When the (100) surface of TiTa [Cmmm] (6.9 Å film) is calculated with HSE12 (remark: doubtful: the cells may differ in a second way, such as a distortion that only some of them made, so their differences needn't come from the stated change), the DOS near E_F (about ±0.2 eV) is 1.049 states/eV per atom.
When Ru2CoNi3 [P3m1] is calculated with PBEsol, the wavenumber of the lowest-lying optical phonon at the Brillouin zone centre (negative if imaginary) is 80.24 cm⁻¹.
We ran Stillinger-Weber (force field) on CdZnTe2 [P3m1, trigonal] and found that its C44 is 16.62 GPa, its ν (Hill average) is 0.315, its longitudinal wave velocity of the polycrystalline aggregate is 3.614 km s⁻¹, its isotropic aggregate V_S is 1.877 km s⁻¹ and its θ_D from the mean sound velocity is 199.0 K.
When the (010) surface plane of Hf2TiMoN2 [Amm2, orthorhombic] (3.7 Å thick film) is calculated with r2SCAN+D3(BJ)-ATM+SOC, the electron work function is 3.8 eV.
We ran PBEsol on LiGaS2 [Cm] and found that its mass per unit volume is 3.277 g/cm^3, its nearest-neighbor distance averaged over all atoms is 2.416 angstrom and its mean bond length at the Ga site for 6-fold coordination is 2.472 angstrom. In experiments on LiGaS2 (Pna21), the density is 2.94 g/cm³ (calculated X-ray density).
We ran r2SCAN+D3(BJ)-ATM on Ca2Ag6Zn [P-3m1] and found that its ΔE_f is -0.2 eV per atom.
We ran SCAN+rVV10 on nickel bromide (NiBr2) [P21/c, monoclinic] and found that its computed VBM–CBM gap is 0.3 eV. When NiBr2 (R-3m) is measured, the band gap is 3.5 eV (single crystal, 100 K, photoconductivity).
When Sc2SbSe [Pmmn, orthorhombic] is calculated with PET-MAD-S 1.6 (machine-learned potential), the volume per atom is 23 A^3/atom.
We ran PET-OMat-S (machine-learned potential) on Pb2Si4CGe5 [R3, rhombohedral] and found that its ΔE_f is 0.3 eV per atom.
When a (010)-cut slab of La3Bi7 (thickness ≈ 13 Å, As substituted for the outermost Bi) is calculated with r2SCAN, the DOS near E_F (about ±0.2 eV) is 0.486 states/eV per atom.
We ran BEEF-vdW on MgScPd6 [P4/mmm] and found that its DOS near E_F (about ±0.4 eV) is 0.804 states/eV per atom.
When a (100)-cut slab of Mn2AlSi (about 8 Å thick, orientation given in the ordered crystal's axes, with zinc in place of the outermost aluminum) is calculated with HSE06, the computed VBM–CBM gap is 0.0 eV.
When a neutral missing barium atom (VBa) in BaAgSn [P4/nmm, tetragonal] (24-atom supercell, elemental reference states) is calculated with TM (remark: doubtful: it includes the strain energy of another functional's geometry), the E_f is 3.1 eV.
When the (100) surface of LuScO3 [Pnma] (8.4 Å film) is calculated with HSE12, the computed VBM–CBM gap is 4.9 eV.
When nitrogen at the sulfur position (NS) (site 1 of 3) in BaCaGeS4 [P21/m, monoclinic] (substituted fraction x = 1/16) is calculated with HSE06, the energy of substitution is 3.5 eV.
We ran r2SCAN+SOC on neutral antisite platinum on the aluminum sublattice (PtAl) (next to 6 Al, 4 Cu and 2 Pt) in Pt3Cu2Al3 [P4mm, tetragonal] (32-atom supercell, elemental reference states) (remark: doubtful: it includes the strain energy of another functional's geometry) and found that its E_f is -1.0 eV.
We ran BEEF-vdW on the (110) surface plane of Sc2NiAg [P4/mmm, tetragonal] (6.7 Å thick film) and found that its DOS near E_F (about ±0.2 eV) is 0.859 states/eV per atom.
We ran r2SCAN+SOC on Pt5Zn2Al [Pbam, orthorhombic] and found that its DOS near E_F (about ±0.4 eV) is 0.359 states/eV per atom.
When the (110) surface plane of Rb3RhH6 [Fm-3m, cubic] (9.1 Å thick film) is calculated with r2SCAN+rVV10, the computed lowest direct bandgap is 2.244 eV.
We ran PET-OMat-S (machine-learned potential) on HfZr3CN3 [P4mm, tetragonal] (remark: without LO-TO splitting) and found that its ω_max(Γ) is 560 cm⁻¹.
We ran HSE06 on Sr3CaSe4 [Pm-3m, cubic] and found that its computed widest DOS gap near the Fermi level E_F is 3.012 eV and its computed electronic gap between occupied and empty levels is 3.012 eV.
We ran r2SCAN+D3(BJ) on the (100) surface plane of Rh5Ge2Si [Pbam, orthorhombic] (8.1 Å thick film) and found that its DOS near E_F (about ±0.2 eV) is 0.750 states/eV per atom.
When Pd2Ni3PtSi4 [Amm2, orthorhombic] is calculated with PET-OMat-S (machine-learned potential), the isotropic aggregate V_S is 2.390 km s⁻¹ and the θ_D from the mean sound velocity is 342.6 K.
We ran r2SCAN on MgYPd2 [P4/mmm, tetragonal] and found that its volume per atom is 19 A^3/atom.